Calculated properties

formula & symmetry & case & measured & method & result \\
\hline
monoclinic CsLaC2O6 & C2/c & - & - & r2SCAN shifted to the HSE06 gap & n(589 nm) at 20° from c 1.62; index of refraction for b-polarized light (589 nm) 1.69; refractive index at 589 nm in a direction 41° from the a axis 1.72 \\
orthorhombic Cu2ScY & Amm2 & - & - & r2SCAN & interband ε_2 at 3 eV 8.4; interband ε_2 at 5 eV 5.2 \\
orthorhombic cesium tetrachlorocobaltate(II) (Cs2CoCl4) & Pnma & - & - & r2SCAN+U+rVV10 & average spin moment m_s per Co site including the moments it induces 3 Bohr magnetons \\
IrB3 & P-6m2 & - & - & r2SCAN & shear modulus 133 GPa; Young's modulus 348 GPa; Poisson ratio 0.31; mass density 11 g/cm^3; incompressibility K 294 GPa; universal anisotropy 0.28 \\
monoclinic Mg(NO3)2·2H2O & P21/c & - & - & r2SCAN+rVV10 shifted to the HSE06 gap & refractive index n (λ → ∞) 1.59; electronic contribution to the dielectric constant 2.52; n(589 nm) 1.61; long-wavelength birefringence 0.205; birefringence value (Δn) at λ = 589 nm 0.219; ν_d 43 \\
hexagonal La2SiTe & P63/mmc & - & - & r2SCAN+rVV10 & average Bader charge of La 1.58 e; average Bader charge of Si -1.89 e; average Bader charge of Te -1.28 e \\
rhombohedral Sc6PoO12 & R-3 & - & - & r2SCAN shifted to the HSE06 gap & direct absorption onset at α = 1 μm⁻¹ 3.40 eV; theoretical absorption onset relative to the band gap 0.01 eV; direct absorption onset at α = 10 μm⁻¹ 3.73 eV; coefficient of direct absorption for 589 nm light 0.00 per μm; ideal solar cell efficiency η (thickness L = 0.5 μm, direct absorption) 1.7 % \\
cubic indium(III) fluoride (InF3) & Im-3 & - & InF3 (R-3c): volume = 15.19 Å³/atom (diffraction) & r2SCAN & cell volume per atom 16.1 A^3/atom \\
SrP2TeO8 & P21/c & - & - & r2SCAN & formation energy from the elements -2.35 eV/atom \\
triclinic WSb2O6 & P-1 & - & - & r2SCAN+SOC & valence-band spin-splitting energy 0.00 meV; VB spin-splitting coefficient α 0.00 eV Å; spin splitting of the conduction band 0.00 meV; conduction-band spin-splitting coefficient α 0.00 eV Å \\
triclinic C6H11Cl5OZr & P-1 & - & - & r2SCAN+rVV10 & 4d-projected electron count per Zr site in the occupied bands 2.0; occupied Zr 4d band center relative to the valence band maximum -2.02 eV; 1s-projected electron count per H site in the occupied bands 0.8; occupied H 1s band center relative to the valence band maximum -3.72 eV; 2p-projected electron count per C site in the occupied bands 2.9; occupied C 2p band center relative to the valence band maximum -3.03 eV \\
Ag2Br4Cl & C2/m & - & - & r2SCAN+rVV10 & silver 4d density of states at the Fermi energy per eV per silver atom 0.29; bromine 4p density of states at the Fermi energy per eV per bromine atom 0.24; chlorine 3p density of states at the Fermi energy per eV per chlorine atom 0.28 \\
hexagonal In2MnSc6 & P-62m & - & - & r2SCAN & shear modulus 37.4 GPa; Young's modulus 94.5 GPa; Poisson ratio 0.26; mass density 4.46 g/cm^3; incompressibility K 65.9 GPa; universal anisotropy 0.36 \\
hexagonal Nb4GeC2As & P-6m2 & - & - & r2SCAN & B_0 210 GPa \\
monoclinic GaCu2Te2S & Cc & - & - & r2SCAN & Cu–S nearest-neighbor distance 2.25 angstrom; Ga–S nearest-neighbor distance 2.28 angstrom; Cu–Te nearest-neighbor distance 2.55 angstrom \\
NbPOCl8 & Pnma & - & - & r2SCAN+rVV10 & E(VB) − E(VB−1) 0.00 eV \\
Sr3Co2Sn7 & Cmmm & - & - & r2SCAN & B_0 55 GPa \\
tetragonal InRu2Y2 & P4/mbm & recoil-free γ-ray resonance absorption by ruthenium-99 & - & r2SCAN & isomer shift (IS) at the Ru site relative to Ru metal -0.10 mm/s; quadrupolar coupling constant at the Ru nucleus -0.53 mm/s; main component V_zz of the EFG tensor at Ru -6.78 ×10²¹ V/m²; Ru quadrupolar asymmetry parameter η_Q 0.71 \\
monoclinic Cu2Ag2F5 & Cm & - & - & HSE06 & theoretical bandgap E_g for a single spin orientation 1.48 eV \\
tetragonal PtNi2FeN & P4/mmm & - & - & r2SCAN & magnetisation μ_0M 0.91 T; spin polarization at the Fermi level -56 % \\
orthorhombic AuPd5Sc2 & Pbam & - & - & r2SCAN & colour parameter L* 83; a* value -2; b* (CIELAB color) -7; CIELAB chroma C* 7 \\
tetragonal Zn4Au3PdBa2 & P-4m2 & - & - & r2SCAN & avg. Bader vol. (Ba) 25.6 Å^3; avg. Bader vol. (Pd) 23.1 Å^3; avg. Bader vol. (Au) 27.8 Å^3; avg. Bader vol. (Zn) 16.1 Å^3 \\
triclinic Ti2RbBr8 & P-1 & - & - & r2SCAN+U+rVV10 & titanium 3d density of states at the Fermi energy per eV per titanium atom 3.49; bromine 4p density of states at the Fermi energy per eV per bromine atom 0.30 \\
triclinic Cu2Zn3As4O16 & P1 & - & - & r2SCAN & average Bader charge of Cu 1.36 e; average Bader charge of Zn 1.43 e; average Bader charge of As 2.81 e; average Bader charge of O -1.14 e \\